According to DFT-LDA, Mg2HgZnO4 (P4mm) (remark: doubtful) has a DOS within ~0.2 eV of E_F of 0.051 states/eV per atom.

According to DFT (PBE), ZrHfO4 (P-4m2) (-1% biaxial strain in the (001) plane) has a unit-cell parameter a of 3.569 Å, a unit cell dimension c of 5.278 Å, a mass per unit volume of 8.240 g cm⁻³, an average nearest-neighbor distance of 2.062 Å, a distance from hafnium to the closest atom in its first coordination shell of 2.056 Å and a longest Hf bond length in the first coordination shell of 2.056 Å.

At the MACE-MPA-0 (machine-learned potential) level, HfSi₃C₄ (No. 156) shows a volume of 12 Å³ per atom.

At the RPBE level, BaSr₂O₃ (No. 164) (-2% uniaxial strain along [0001]) shows a volume of 19 Å³ per atom.

According to DFT (PBE), alpha-Ta₅Si₃ (No. 140) (-2% biaxial strain in the (110) plane) has an ε_zz (z normal to the (110) plane) of 1.423 %.

When unstrained Mo2N (tetragonal, I41/amd) is measured, a = 4.21, c = 8.06 Å. When unstrained Mo2N (β, tetragonal, I41/amd) is measured, the density is 9.3 g/cm³. At the DFT (PBEsol) level, tetragonal Mo₂N (-1.5% biaxial strain in the (001) plane) shows a unit-cell parameter a of 4.153 Å, a unit cell dimension c of 8.079 Å, a mass per unit volume of 9.817 g cm⁻³, an average nearest-neighbor distance of 2.078 Å, a distance from nitrogen to the closest atom in its first coordination shell of 2.078 Å and a longest N bond length in the first coordination shell of 2.090 Å.

According to PW91, CrFeNiCu (No. 99) has a total magnetic moment per atom of 0.7 μ_B/atom.

According to rVV10, NbSn2S6 (P-3m1) (at 2 GPa) has a minimum optical phonon frequency ω_min at the Γ point (imaginary modes negative) of 31.76 1/cm.

According to PET-OMAD-S (machine-learned potential), a nanosheet of PbCl₂ (remark: without LO-TO splitting) has a highest-frequency Γ mode without LO–TO splitting of 177 1/cm.

According to DFT (PBE), ordered Pb₂ZnSe₀.₅Te₂.₅ (No. 6) (-1% uniaxial strain along [100]) has a strain-induced change in total energy of 0.213 meV atom⁻¹ and a uniaxial stress (+ tensile, − compressive) of -0.153 GPa.

According to SevenNet-0 (machine-learned potential), ZrTaSi4 (Pmma) has a ΔE_f of -0.5 eV atom⁻¹.

At the PET-OMat-S (machine-learned potential) level, ScAu₂ (No. 139) shows a volume of 19 Å³ per atom.

According to DFT (PBE), CdGe2Cl6 (P-3m1) has a calculated smallest direct gap of 2.770 eV.

Measurements on FeB (Pnma) find an ordered moment of 1.1 μB (for Fe, 4 K, magnetisation). At the DFT-LDA level, FeB (No. 62) shows a DOS within ~0.2 eV of E_F of 0.827 states/eV per atom, an electron spin polarization in an energy window around E_F of -76.77 % and a maximum local spin moment of 1.109 μB.

According to optB88-vdW, CoPt₂NiAl₄ (No. 107) has a calculated electronic band gap of 0.0 eV.

According to DFT (PBEsol), HfGeO₄ (No. 65) has a hole eff. mass (directional harmonic avg.) of 1.632 m_0, a Hill shear modulus of 115.8 GPa, a Young's modulus (Voigt–Reuss–Hill average) of 297.1 GPa, a Hill-averaged Poisson ratio of 0.283 and a longitudinal sound velocity v_l (polycrystalline) of 6.921 km/s.

According to DFT (PBE), RuSi2 (Fm-3m) has a mass per unit volume of 5.709 g cm⁻³, an average nearest-neighbor distance of 2.458 Å, a unit-cell parameter a of 5.677 Å and a ⟨d⟩ from the Ru site to its 8 NNs of 2.458 Å.

At the PET-MAD-S 1.6 (machine-learned potential) level, HfSiO4 (F-43m) (-0.75% biaxial strain in the (001) plane) shows a strain-induced change in total energy of 0.531 meV atom⁻¹ and an avg. in-plane stress (+ = tension) of -0.505 GPa.

At the vdW-DF-C09 level, Ni₃Sn₃Sb (No. 8) (+1.5% biaxial strain in the (100) plane) shows a volume of 18 Å³ per atom.

Experimentally, BiFeO3 (R3c) at ambient pressure has an ordered moment of 3.75 μB (for Fe). According to DFT (PBE), R-phase BiFeO₃ (at 4 GPa) has a maximum local spin moment of 3.488 μB.

According to DFT-LDA, ordered NiGe₀.₅Si₀.₅ (No. 26) has a DOS within ~0.2 eV of E_F of 0.278 states/eV per atom.

At the r2SCAN meta-GGA level, Ga₂AlP₃ (No. 186) shows an effective mass of electrons of 0.34 m_0.

According to r2SCAN meta-GGA, RuMn₃Te₈ (No. 148) (remark: doubtful: it includes the strain energy of another functional's geometry) has a ΔE_f of -0.2 eV atom⁻¹.

According to rVV10, ScNbZr₂H₆ (No. 38) (at 1.5 GPa) has a DOS within ~0.2 eV of E_F of 0.555 states/eV per atom.

At the DFT (PBEsol) level, matlockite-type BaFBr (P4/nmm) (+1.2% uniaxial strain along [110]) (remark: without LO-TO splitting) shows a highest-frequency Γ mode without LO–TO splitting of 261 1/cm.

At the HSE06 hybrid DFT level, MnSbS₂Br (No. 12) (spins ferromagnetic) shows a maximum local spin moment of 4.501 μB.

In experiments on unstrained BaTiO3 (Pm-3m), the band gap is 3.41 eV (thermal gap from high-temperature equilibrium conductivity (above 600 C), conductivity minimum vs PO2). At the GW (G0W0@PBE) level, cubic BaTiO₃ (+1.5% biaxial strain in the (110) plane) shows a calculated smallest direct gap of 2.956 eV.

At the DFT (PBEsol) level, a nanosheet of HgBiSe₂S shows a hole eff. mass (directional harmonic avg.) of 1.885 m_0.

At the DFT (PBE) level, In₃Ga₂AlN₆ (No. 156) shows an effective mass of electrons of 0.09 m_0.

At the DFT (PBE) level, ZrMoIr₂Si₂ (No. 26) (at 2 GPa) shows a calculated electronic band gap of 0.0 eV.

According to DFT (PBE), Nb₃NiZn (No. 107) (-0.8% uniaxial strain along [100]) has a unit cell dimension c of 14.77 Å, a mass per unit volume of 8.390 g cm⁻³, an average nearest-neighbor distance of 2.718 Å, a distance from nickel to the closest atom in its first coordination shell of 2.653 Å, a longest Ni bond length in the first coordination shell of 3.305 Å and an average lateral strain of 0.301 %.

At the PET-OMat-S (machine-learned potential) level, BaSrSbCl (P4/mmm) (on the lattice of BaSrAsCl) shows a C44 of 7.84 GPa and a Hill-averaged Poisson ratio of 0.307.